First-principles data

PbTiCl$_6$ (Pmma)
functional: rVV10
magnetic moment per atom: 0.02 Bohr magnetons per atom

Sr$_2$SbVO$_6$ (P4/mmm)
functional: PBE+U
magnetic moment per atom: 0.19 Bohr magnetons per atom

Gd$_3$MnPb$_3$Bi$_2$ (P6$_3$/mcm)
functional: PBE+U
magnetic moment per atom: 2.03 Bohr magnetons per atom

MnFe$_2$ (C2/m), +2.4% uniaxial strain along [001], other dimensions held
functional: DFT-PBEsol
magnetic moment per atom: 0.00 Bohr magnetons per atom

Fe$_4$Co$_3$Ni (P4/mmm)
functional: SCAN
magnetic moment per atom: 2.31 Bohr magnetons per atom

FeRhPdSn (F-43m), at 15 GPa
functional: DFT-PBE
magnetic moment per atom: 0.81 Bohr magnetons per atom

MnTe (P6$_3$/mmc), +1.2% biaxial strain in the (0001) plane
functional: DFT (r2SCAN)
magnetic moment per atom: 1.65 Bohr magnetons per atom

Co$_2$GaSn (P4/mmm), at 6 GPa
functional: DFT-PBE
magnetic moment per atom: 0.33 Bohr magnetons per atom

SrRuO3 (I4/mcm)
functional: DFT-PBEsol
magnetic moment per atom: 0.32 Bohr magnetons per atom
measured: SrRuO3 (orthorhombic distorted perovskite (GdFeO3 type), Pnma): saturation moment per atom = 0.28 μB (high-field magnetization)

Ni (Fm-3m), -1% biaxial strain in the (111) plane
functional: DFT-PBEsol
magnetic moment per atom: 0.61 Bohr magnetons per atom
measured: unstrained Ni (Fm-3m): saturation moment per atom = 0.6 μB (bulk value)

ramsdellite MnO2 (Pnma)
functional: DFT-PBE
magnetic moment per atom: 0.00 Bohr magnetons per atom

W$_6$Co$_{16}$Ge$_6$Si (Fm$\bar{3}$m)
functional: DFT-PBE
magnetic moment per atom: 0.00 Bohr magnetons per atom

Co2IrAg (Pmm2)
functional: DFT (LDA)
magnetic moment per atom: 0.94 Bohr magnetons per atom

Li$_4$Ag$_3$VO$_6$ (R3)
functional: DFT (r2SCAN)
magnetic moment per atom: 0.00 Bohr magnetons per atom

SrTi$_2$B$_2$O$_7$ (R32), +1.5% uniaxial strain along [11-20]
functional: DFT-PBEsol
magnetic moment per atom: 0.17 Bohr magnetons per atom

Fe3ZnC (Pm-3m)
functional: LAK
magnetic moment per atom: 1.41 Bohr magnetons per atom